First-principles data

| Formula | Space group | measured | Functional | Remark | Highest zone-center phonon [cm-1] |
|---|---|---|---|---|---|
| CaCuSe₂ | P4/mmm | - | LDA | without LO-TO splitting | 261 |
| Li2PdGa | F-43m | - | PBEsol | without LO-TO splitting | 427 |
| Hf₃MoN₄ | P-6m2 | - | PET-OMAD-S (machine-learned potential) | without LO-TO splitting | 618 |
| antifluorite Mg₂Si | - | highest zone-centre phonon = 267 cm⁻¹ (at 300 K) | SCAN | without LO-TO splitting | 291 |
| cubic Rb₂Te | - | - | PBEsol | without LO-TO splitting | 83 |
| Mo₃Ag | Pm-3n | - | PET-OMat-S (machine-learned potential) | without LO-TO splitting | 226 |
| hcp Zn | P63/mmc | highest zone-centre phonon = 4.57 THz (hcp, 80 K, Γ3+ mode) | PET-OMat-S (machine-learned potential) | doubtful: it relaxed to a cell whose proportions differ from the given one's by over 8%; without LO-TO splitting | 169 |
| β-HgS | - | HgS (F-43m): highest zone-centre phonon = 177 cm⁻¹ (film, optical spectra) | PET-OMAD-S (machine-learned potential) | without LO-TO splitting | 169 |
| rock-salt AgI | - | AgI (P63mc): highest zone-centre phonon = 112 cm⁻¹ (nanostructure, Raman scattering) | PBEsol | without LO-TO splitting | 67 |
| antifluorite K₂Te | - | - | PBEsol | without LO-TO splitting | 112 |
| C49 ZrSi₂ | - | - | PET-OMAD-S (machine-learned potential) | without LO-TO splitting | 437 |
| NbCo₂Al | P4/mmm | - | r²SCAN | without LO-TO splitting | 359 |